Simulation summary

Ca6Mg2O [Fm-3m] was studied in r2SCAN, where its 300 K resistivity of 8-nm-wide square nanowires from r2SCAN, corrected for spin-orbit interaction where applicable equals 48.0 micro-ohm cm, its r2SCAN Drude scattering time τ of electrons at room temperature, including any SOC correction equals 15.3 fs, its electrical resistivity due to phonon scattering at 77 K in the Ziman approximation, using r2SCAN with any correction for spin-orbit interaction equals 5.90 micro-ohm cm, its ω_p (r2SCAN + SOC correction, if any) equals 3.03 eV, its temperature coefficient of the phonon-limited resistivity at room temperature (r2SCAN, with any spin-orbit correction) equals 0.357 % per K and its resistivity anisotropy ρ_max/ρ_min (r2SCAN, with any spin-orbit correction) equals 1.00.
Within r2SCAN, CaLu₄Hf₃N₈ [R-3m] is found to have a rigidity modulus of 168 GPa and an elastic modulus (E) of 399 GPa.
Within r2SCAN, the (1 1 1) face of RuPdAl₂ [P4/mmm] is found to have a work function of 4.81 eV.
Within r2SCAN, La₅AuTe₄ [I4/mmm] is found to have a ρ_calc of 6.94 g/cm3, an atomization energy per atom of 4.83 eV per atom and a DOS(E_F) of 0.784 per eV per atom.
Within r2SCAN, the (1 9 1) face of Pd₅Cu₂In₂ [Cmmm] is found to have a surface formation energy of 1.28 J/m2.
Within PBE0, of the electrons alone, at long wavelengths, Lu₄Hf₃O₁₂ [P-1] is found to have a double refraction of 0.029 and a refraction index of 1.978.
The (11-20) face of Ga₄Al₂Sb₅As [P3m1] was studied in r2SCAN+rVV10, where its surface formation energy equals 0.63 J/m2.
Within linear response in r2SCAN, Ti₃NbN₄ [P3m1] is found to have a λ_e-ph of 0.68.
Within r2SCAN, the (1 0 0) face of cubic CdO₂ is found to have a surface formation energy of 0.69 J/m2.
In₄Sn(PF₆)₄Cl₂ [C2] was studied in r2SCAN+rVV10, where its net magnetic moment μ equals 0.00 μ_B/atom.
Within r2SCAN, LaTaO₄ [P2₁/c] (temperature: 300) is found to have a κ_L along the highest-κ direction at room temperature (r2SCAN, BTE) of 3.19 W/(m·K), an isotope-pure κ_ph at room temperature, averaged over directions (BTE, r2SCAN) of 2.20 W/(m·K), a four-phonon contribution to the total scattering rate of heat-carrying phonons at room temperature (BTE, r2SCAN) of 6.8 %, a phonon mean free path at which the normalized cumulative κ_L reaches 0.5 (BTE with r2SCAN, T = 300 K) of 13.4 nm, a lattice thermal conductivity along the a axis at room temperature from the Boltzmann transport equation with r2SCAN of 1.35 W/(m·K) and a b-axis κ_l at room temperature obtained by solving the BTE with the r²SCAN functional of 2.11 W/(m·K).
Within r2SCAN+U, RbCrVO₃F₃ [P2₁/m] is found to have a cell volume per atom of 13.9 Å³ per atom.
Within isotropic Eliashberg theory in r2SCAN, ZrNbAl₆ [Fm-3m] (spin-orbit: if heavy) is found to have a T_c (isotropic Migdal–Eliashberg) of 3.0 K.
Cr2O3 [Pbca] was studied in HSE06, on the structure from r2SCAN+U, of the electrons alone, at long wavelengths, where its HSE06 refractive index equals 2.316 and its HSE06 birefringence equals 0.041. In the lab, Cr2O3 (R-3c) shows a refractive index of 2.5 (at 671 nm).
Within r2SCAN+DMFT at 600 K with a fixed double counting, paramagnetic, with an assumed rate for phonons, VMn₅Al₂Si₁₀ [P2] (double counting: fixed, bands: r2scan, kelvin: 600) (remark: with mostly assumed scattering) is found to have an electrical resistivity at 600 K from dynamical mean-field theory of 370 micro-ohm cm.
Within phonons at Γ and the response to a field (r2SCAN+rVV10), Mg₃CdSb₈ [P1] is found to have a static dielectric constant used in AMSET of 11.0 and an effective polar-optical-phonon (POP) energy of 21 meV.
Sr₂₁Nd₆O₂₆ [I4/mmm] was studied in r2SCAN, where its ρ_calc equals 5.67 g/cm3, its energy above the convex hull of competing phases equals 68 meV/atom and its DOS(E_F) equals 0.18 per eV per atom.
Sn₃TeSe₂ [Pnma] (temperature: 600, bands: hse06, carriers: electrons, doping: 19) was studied in AMSET without the carriers' screening of phonons (r2SCAN's bands fitted to HSE06's, with spin-orbit coupling), where its μ_n at 600 K from AMSET equals 66 cm2/V·s, its second-best-axis μ_n at 600 K computed with AMSET equals 44 cm2/V·s, its ratio of POP to total scattering rate for electrons in the pristine crystal at T = 600 K equals 89 %, its electron POP scattering rate at 600 K (undoped crystal) equals 80.2 per ps, its electron mobility at n = 10¹⁹ cm⁻³ and 600 K (AMSET) equals 62 cm2/V·s and its electrical conductivity at an electron concentration of 10¹⁹ cm⁻³ and 600 K (AMSET) equals 100 S/cm.
Within AMSET, without screening, in r2SCAN with spin-orbit coupling, Co₄Ge₃Sb₆Te₃ [R-3] (temperature: 300, carriers: electrons, doping: 19) is found to have a μ_n at room temperature from AMSET of 89 cm2/V·s, an AMSET thermopower at n = 10¹⁹ cm⁻³ and T = 300 K of -413 μV K⁻¹ and a maximum n-type power factor at room temperature (AMSET) of 57.4 μW/(cm K²).
Within r2SCANh, Hf₂ZrN₄ [Fd-3m] is found to have a cell volume per atom of 13.3 Å³ per atom.
Within r2SCAN+rVV10, Bi₄SeS₂ [R-3m] is found to have a net magnetic moment μ of 0.00 μ_B/atom.
YPaO₄ [P4/mmm] (temperature: 300) was studied in r2SCAN, where its lattice thermal conductivity along the c axis at room temperature (BTE, r2SCAN) equals 10.13 W/(m·K).
Within r2SCAN+rVV10, the (0 0 1) face of SbTe₄ [P2₁/m] is found to have a surface formation energy of 0.30 J/m2.
Bi₃Co₃O₁₁ [Pn-3] was studied in r2SCAN (remark: the magnetic order is undecided), where its highest magnetic moment on any atom equals 0.45 μB, its saturation magnetisation μ_0M_s equals 0.13 T, its absolute value of the spin polarization at E_F equals 100 % and its energy gain of the FM state over the most stable alternative spin configuration equals 1 meV per magnetic atom.
Within r2SCAN+rVV10, Be5Te4Se [R3m] is found to have a net magnetic moment μ of 0.00 μ_B/atom.
Within r2SCAN+U, Cu₂O(SeO₃) [P2₁3] is found to have a position of the strongest IR band of 699 cm⁻¹, an I_IR of the most intense line of 974 km/mol per formula unit, a volume-normalised total infrared band strength of 36.77 km/mol per Å³, a fraction of the total IR intensity in the strongest line of 30 % and a maximum phonon frequency ω_max at the Gamma point (no NAC) of 816 cm⁻¹. Measurements on it find a highest zone-centre phonon of 831 cm⁻¹ (cubic P2_13, single crystal, 20 K, IR reflectance).
MgZn₄S₅ [I-4] (temperature: 300) was studied in r2SCAN+rVV10, where its κ_L along the highest-κ direction at room temperature (r2SCAN, BTE) equals 21.71 W/(m·K), its isotope-pure κ_ph at room temperature, averaged over directions (BTE, r2SCAN) equals 22.25 W/(m·K), its four-phonon contribution to the total scattering rate of heat-carrying phonons at room temperature (BTE, r2SCAN) equals 13.5 %, its phonon mean free path at which the normalized cumulative κ_L reaches 0.5 (BTE with r2SCAN, T = 300 K) equals 308.8 nm, its lattice thermal conductivity along the a axis at room temperature from the Boltzmann transport equation with r2SCAN equals 21.71 W/(m·K) and its b-axis κ_l at room temperature obtained by solving the BTE with the r²SCAN functional equals 21.71 W/(m·K).
Within Boltzmann equation in r2SCAN, HfWRe₂N₆ [Amm2] (temperature: 300) is found to have an average phonon linewidth-to-frequency ratio at room temperature from the Boltzmann transport equation with r2SCAN of 0.34 % and a wave-like tunneling fraction of the lattice thermal conductivity at room temperature from the Boltzmann transport equation with r2SCAN of 0.42 %.
Within r2SCAN with independent particles and HSE06's gap, where absorption reaches 1 per μm, FrH [Fm-3m] is found to have an E(α = 1 μm⁻¹) of 2.81 eV.
PtCrNbO6 [P312] was studied in r2SCAN, where its ΔE_f equals -1.97 eV per atom.
CsGaAlTaO6 [I41/a] was studied in HSE06, where its calculated band gap equals 5.18 eV.
Within r2SCAN, Mn₃CoB₄ [Amm2] is found to have a cell volume per atom of 8.3 Å³ per atom.